Computed values

Calculations on Bi3Nb12SbO36 (Cm, #8) with r²SCANh yield a V/N of 13.2 Å³ per atom.
Calculations on Au3Ga(NO2)4(NO3)16 (P-1, #2) with HSE06+D3 yield a V/N of 13.1 Å³ per atom.
Calculations on Li4As2O7 (lithium diarsenate) (P-1, #2) with HSE06 yield a V/N of 11.7 Å³ per atom.
With r²SCAN, we obtain for Sc3Se4 (I4/mmm, #139) a V/N of 22.5 Å³ per atom.
With r²SCAN, we obtain for Ca7TaSi4O17F (Pc, #7) a V/N of 13.1 Å³ per atom.
Calculations on CrFe11Si4 (R-3m) with r²SCAN yield a V/N of 11.1 Å³ per atom.
With r²SCAN+rVV10, we obtain for RbBa2As5 (Cmc2_1, #36) a V/N of 30.5 Å³ per atom.
In experiments on YbCoB5O10 (P21/c), the volume is 8.96 Å³/atom (diffraction). Calculations on YbCoB5O10 (P2_1/c, #14) with r²SCAN+U yield a V/N of 8.8 Å³ per atom.
As measured, Na3AgIn2 (Fd-3m) has a volume of 26.87 Å³/atom (diffraction). With r²SCAN, we obtain for Na3AgIn2 (Fd-3m, #227) a V/N of 26.5 Å³ per atom.
Calculations on ZrTi2Co (Cmcm, #63) with r²SCAN yield a V/N of 16.8 Å³ per atom.
With r²SCAN+rVV10, we obtain for CsYSe2 (R-3m) a V/N of 32.0 Å³ per atom.
With r²SCAN, we obtain for Sc5MgCo4 (P4/mmm, #123) a V/N of 17.2 Å³ per atom.